Calculated properties

r²SCAN+rVV10 gives PdAu (R-3m) (-1% biaxial strain in the (10-10) plane) a calculated band-gap energy of 0.0 eV.

GW (G0W0 from PBE) gives TiSiC2 (P63mc) a calculated band-gap energy of 1.7 eV.

HSE06@PBE predicts that trigonal ZrPtS4 (P-3m1, trigonal) has a calculated band-gap energy of 1.2 eV.

DFT-LDA gives monoclinic Zr3CN2 (C2/m, monoclinic) (on the lattice of Ti3CN2) a calculated band-gap energy of 0.0 eV.

HSEsol gives orthorhombic InGa2As3 (Imm2, orthorhombic) (-0.5% biaxial strain in the (010) plane) a calculated band-gap energy of 0.9 eV.

DFT (PBE) predicts that trigonal Ta2N3 (P-3m1, trigonal) has a calculated band-gap energy of 0.0 eV.

LDA (VWN) predicts that hexagonal Ni4ZnPb (P-6m2, hexagonal) has a calculated band-gap energy of 0.0 eV.

DFT-LDA predicts that orthorhombic zirconia (ZrO2) (Pnma, orthorhombic) has a calculated band-gap energy of 3.9 eV. When ZrO2 (phase not stated) is measured, the band gap is 5.8 eV.

DFT (PBEsol) predicts that monoclinic ordered Ga0.5Al1.5O3 (Cm, monoclinic) (+1.5% biaxial strain in the (001) plane) has a calculated band-gap energy of 3.6 eV. In experiments on Ga0.5Al1.5O3 (alloy, R-3c), the band gap is 7.88 eV (film, XPS energy-loss onset).

GW (G0W0 from PBE) gives rutile SnO2 (P42/mnm) a calculated band-gap energy of 1.9 eV. As measured, it has a band gap of 3.6 eV (n-type).

HSE06@PBE gives NaHSeO4 (P21/c) a calculated band-gap energy of 5.8 eV.

DFT (PBEsol) predicts that orthorhombic CaZrMn2Co2 (Imm2, orthorhombic) (-1% biaxial strain in the (001) plane) has a calculated band-gap energy of 0.0 eV.

hybrid DFT (HSE06) predicts that triclinic H12CuGeN2O6 (P-1, triclinic) (on the lattice of H12CuSnN2O6) has a calculated band-gap energy of 4.0 eV.

mBJ predicts that HfSiO4 (P2) has a calculated band-gap energy of 7.4 eV. When HfSiO4 (amorphous) is measured, the band gap is 6.0 eV.

DFT (PBE) predicts that orthorhombic Rb2Pd3Te4 (Fddd, orthorhombic) (on the lattice of Rb2Pd3Se4) (remark: doubtful: the gap is so narrow that the bands may be crossed or inverted) has a calculated band-gap energy of 0.1 eV.

DFT (r2SCAN) predicts that orthorhombic Tl2Ga2SeTe3 (Pmm2, orthorhombic) (at 4.5 GPa) has a calculated band-gap energy of 0.0 eV.

DFT (PBEsol) predicts that half-Heusler niobium iron antimonide (+4.5% shear strain between [001] and [110]) has a calculated band-gap energy of 0.5 eV. As measured, unstrained NbFeSb (F-43m) has a band gap of 0.51 eV (at an unstated temperature, from high-temperature transport measurements).

GW (G0W0 from PBE) gives ZrTiCo2P2 (P-4m2) a calculated band-gap energy of 1.4 eV.

SCAN gives rhombohedral KLiTa2O6 (R3, rhombohedral) (at 1.5 GPa) a calculated band-gap energy of 3.1 eV.

PBE0@PBE predicts that rhombohedral CdZnSn2O6 (R3, rhombohedral) (-0.5% biaxial strain in the (0001) plane) has a calculated band-gap energy of 3.4 eV.

hybrid DFT (HSE06) predicts that monoclinic ordered Ge0.5Si0.5O2 (P2, monoclinic) has a calculated band-gap energy of 6.1 eV.

B3LYP gives In3PAs2 (Imm2) a calculated band-gap energy of 0.9 eV. In experiments on In3PAs2 (alloy, F-43m), the band gap is 0.7 eV (0 K, transmission edge and photoluminescence).

DFT (r2SCAN) predicts that ZrTiSi2 (Pmmm) has a calculated band-gap energy of 0.0 eV.

DFT (PBEsol) predicts that NiAs-type molybdenum mononitride (P63/mmc, hexagonal) (+2.25% shear strain between [11-20] and [0001]) has a calculated band-gap energy of 0.0 eV. When unstrained MoN (P63mc) is measured, the band gap is 0 eV (a metal, no gap).